Simulation summary

DFT-PBE gives In3Au2CuSn6 (P-3m1) (on the lattice of Pd3Au2CuSn6) a mean distance to the nearest neighbour of 2.707 Å and a mean distance from the In site to its 8 nearest neighbours of 2.889 Å. r²SCAN+D3(BJ) gives zinc blende aluminium phosphide (F-43m) (-3% uniaxial strain along [110]) an energy relative to the unstrained cell of 8.177 meV/atom and a uniaxial stress, positive in tension of -4.356 GPa. MACE-MPA-0 (machine-learned potential) predicts that HfNbTi2O8 (Pmmm) (+1% biaxial strain in the (100) plane) has an energy relative to the unstrained cell of 1.920 meV/atom and a mean in-plane stress, positive in tension of 2.617 GPa. DFT-PBE gives Cs2LiVS4 (Fddd) (remark: doubtful: it includes the strain energy of another functional's geometry) a formation energy of -1.2 eV per atom. DFT (LDA) predicts that MnNi2 (P-3m1) has an elastic constant C13 of 156.0 GPa, an elastic constant C33 of 525.1 GPa, an elastic constant C44 of 112.9 GPa, a Poisson's ratio (Hill average) of 0.310, a longitudinal speed of sound in a polycrystal of 6.827 km/s and a transverse speed of sound in a polycrystal of 3.579 km/s. Experimentally, unstrained HgSe (F-43m) has a highest zone-centre phonon of 133 cm⁻¹ (90 K, Raman scattering). DFT (LDA) predicts that zinc blende mercuric selenide (+2.4% biaxial strain in the (111) plane) (remark: without LO-TO splitting) has a highest zone-center phonon of 132 cm⁻¹. HSEsol gives WZrS4 (P2221) (remark: doubtful: it includes the strain energy of another functional's geometry) an energy relative to the I-4 order of -32.71 meV/atom. Experimentally, MnSnO3 (R-3) at ambient pressure has a volume of 12.02 Å³/atom (diffraction). SevenNet-0 (machine-learned potential) predicts that ilmenite-type manganese metastannate (at 12 GPa) has a volume of 12 Å³ per atom.